DFT results

When AuHgPb8 (space group C222) (+3% biaxial strain in the (010) plane) is calculated with MACE-MPA-0 (machine-learned potential), the strain energy E_s is 2.519 meV atom⁻¹ and the half-trace of the in-plane stress tensor (compression negative) is 0.467 GPa.
When monoclinic Cd4SeSTe2 (space group #6) is calculated with DFT (PBEsol), the VRH shear modulus G is 13.81 GPa, the Hill-averaged Young's modulus is 37.75 GPa, the Poisson's ratio (Voigt–Reuss–Hill average) is 0.366, the speed of sound (longitudinal, polycrystalline) is 3.418 km s⁻¹, the polycrystalline transverse sound velocity is 1.570 km s⁻¹ and the Θ_D (elastic) is 169.1 K.
When tetragonal Ba4Hf3ZrO10S2 (space group #99) (+2% biaxial strain in the (001) plane, other dimensions held) is calculated with MACE-MPA-0 (machine-learned potential), the strain energy E_s is 13.21 meV atom⁻¹ and the half-trace of the in-plane stress tensor (compression negative) is 5.943 GPa.
We ran WC on orthorhombic ScPb2NbO6 (space group #38) (-1% biaxial strain in the (001) plane) (remark: doubtful) and found that its m_e* is 0.98 m_e.
We ran HSEsol on monoclinic HfZrSi2O8 (space group #12) and found that its calculated energy gap is 4.26 eV.
When orthorhombic lanthanum tantalate (space group #31) is calculated with DFT (PBEsol) (remark: doubtful), the reciprocal of the direction-averaged inverse hole effective mass is 1.395 m_e.
We ran DFT (PBEsol) on cubic manganese telluride (space group #225) (remark: not the ground state; without LO-TO splitting) and found that its ω_max(Γ) is 167 cm-1. Measurements on MnTe (F-43m) find a highest zone-centre phonon of 190 cm⁻¹ (film, 17 K, Raman scattering).
We ran PBE+D3 on orthorhombic Ga3AlP4 (space group #38) (at 1.5 GPa) and found that its atomic volume is 20.3 Å^3/atom.
We ran DFT-LDA on InAlP2 (space group P-4m2) and found that its reciprocal of the direction-averaged inverse hole effective mass is 0.246 m_e.
When tetragonal TaWC2 (space group #123) is calculated with DFT (r2SCAN), the atomic volume is 10.7 Å^3/atom.
We ran PET-OMat-S (machine-learned potential) on rutile nickel fluoride (space group #136) and found that its atomic volume is 11.5 Å^3/atom. As measured, it has a volume of 11.11 Å³/atom (diffraction).
When Li2MnF6 (space group Cmmm) is calculated with DFT (r2SCAN) (remark: doubtful: it includes the strain energy of another functional's geometry), the E − E(P42/mnm ordering) is 111.6 meV atom⁻¹.